HSE06 run on Ga2S3 (I41md), +2% uniaxial strain along [001] finished: volume = 25.0 Å³ per atom [expt.: unstrained Ga2S3 (Cc): volume = 21.34 Å³/atom (294 K, diffraction)]